formula	space group	case	functional	remark	computed bandgap energy [eV]	expt.
Pd3Rb2Se4	Fddd	+0.5% uniaxial deformation along [010]	vdW-DF-C09	-	0.90	-
InN	-	-	r2SCAN meta-GGA	doubtful: so small a gap may close between the k-points	0.07	band gap = 0.7 eV (approximate)
Se4TaZr	-	2D slab, both in-plane lattice constants changed by +0.8%	DFT-LDA	-	0.00	-
NaCrO2	C2/m	-	DFT (PBEsol)	-	1.45	-
CCrTe	Pmn21	under biaxial strain of +2% in the (010) plane	DFT (PBE)	-	0.00	-
AlBN2	P3m1	-	DFT (PBE)	-	4.19	-
Al3Cu	C2/m	-	DFT-LDA	-	0.00	-
Bi2Se3	-	2D slab	HSE06@PBE	-	1.39	-
Al4SeS3	P3m1	-	HSE06 hybrid DFT	-	2.06	-
B7GaN4P4	Pmm2	-	r2SCAN+rVV10	-	0.19	-
LuMgOsY	F-43m	-	r2SCAN meta-GGA	-	0.00	-
As4GaIn3	P-43m	-	HSEsol	-	0.21	In0.75Ga0.25As (alloy, F-43m): band gap = 0.57 eV (12 K, band-to-band photoluminescence peak)